MS2 gives RuMn3O8 (space group Pm) (+0.8% uniaxial strain along [100]) (remark: not the ground state) a density of states N(E) averaged over approximately E_F ± 0.4 eV of 0.172 states/eV per atom, a spin polarisation near the Fermi level of -1.80 % and a maximum atom-resolved spin moment of 2.710 μB.
DFT (PBE) predicts that NiSbS₃ (space group #12) has a density of states N(E) averaged over approximately E_F ± 0.2 eV of 0.464 states/eV per atom.
AM05 predicts that GaAl3P4 (space group Cm) has an average volume per atom of 20.7 Å³ per atom.
DFT-LDA predicts that NiZn (space group #166) has a theoretical density of 9.142 g/cm^3, an average distance from each atom to its closest neighbor of 2.466 angstrom, a cell length a of 2.571 angstrom, a c of 11.81 angstrom and an average distance from the Ni site to its 12 nearest neighbors of 2.518 angstrom.
r2SCAN+D3(BJ) predicts that a 2D form of InTeI (uniaxial ε = +3% along the shortest lattice translation) has a VBM depth below vacuum of 6.53 eV.
DFT (PBEsol) gives L12 Pt₃Fe (space group #221) (remark: not the ground state) an average volume per atom of 14.3 Å³ per atom. When Pt3Fe (Pm-3m) is measured, the volume is 14.42 Å³/atom (diffraction).
HSE06@PBE predicts that chalcopyrite AgGaS₂ (+2% equibiaxial strain in (001)) has a calculated lowest direct band-gap energy E_dir of 2.122 eV. In the lab, unstrained AgGaS2 (I-42d) shows a band gap of 2.6 eV.
r2SCAN meta-GGA gives KErMnO₄ (space group #129) (remark: 4f levels left out) a calculated E_CBM − E_VBM over the mesh k-points only (may exceed the true E_g, taken as 0 if below 0.1 eV) of 0.25 eV.
DFT (PBEsol) gives ScAgS₂ (space group #160) (sheared by +1.5% between the [0001] and [112̄0] axes) a strain energy of 0.146 meV per atom and a τ of 0.220 GPa.
DFT (PBE) gives orthorhombic NiGe an enthalpy of formation of -0.31 eV/atom.
PET-MAD-S 1.6 (machine-learned potential) gives ordered Cd₀.₂₅Zn₀.₇₅Te (space group #38) (+2.4% uniaxial strain parallel to [001]) an average volume per atom of 30.3 Å³ per atom.
SevenNet-0+D3(BJ) (machine-learned potential) gives ordered GaTe₀.₂₅Se₀.₇₅ (space group #156) (+1% axial strain along [0001] at fixed cross-section) a wavenumber of the lowest-lying optical phonon at the Brillouin zone centre (negative if imaginary) of 17.24 cm^-1.